Computed values

GGA-PBE predicts that Ru$_{3}$NiSi$_{8}$ (Pmmm, No. 47) has an energy of formation of -0.3 eV per atom.

Stillinger-Weber (force field) gives ordered ZnSe$_{0.4}$Te$_{0.6}$ (R3m, No. 160) an elastic constant C44 of 26.48 GPa.

WC predicts that MnAuP (P$\bar{6}$2m, No. 189) has a net moment of 1.3 μB per atom.

CHGNet 0.3.0 (machine-learned potential) predicts that Hf4CN3 (C2/m) (-1.5% biaxial strain in the (001) plane) has an energy relative to the unstrained cell of 5.448 meV/atom and a mean in-plane stress, positive in tension of -4.807 GPa.

PET-OMAD-S (machine-learned potential) gives tetragonal lanthanum oxide chloride a volume of 20 Å³ per atom. When it is measured, the volume is 19.46 Å³/atom (diffraction).

TPSS predicts that gadolinium oxide bromide (P4/nmm, No. 129) ((001) biaxial strain, ε = -3%) has a largest spin moment on one atom of 6.694 μB.

WC predicts that IrRhCo$_{2}$ (Cm, No. 8) has a net moment of 0.6 μB per atom.

r²SCAN+rVV10 gives GaAlNP (P3m1) a shear modulus (Hill average) of 57.42 GPa, a Young's modulus (Hill average) of 148.0 GPa, an elastic constant C11 of 179.6 GPa, an elastic constant C12 of 85.01 GPa, an elastic constant C13 of 63.59 GPa and an elastic constant C33 of 280.3 GPa.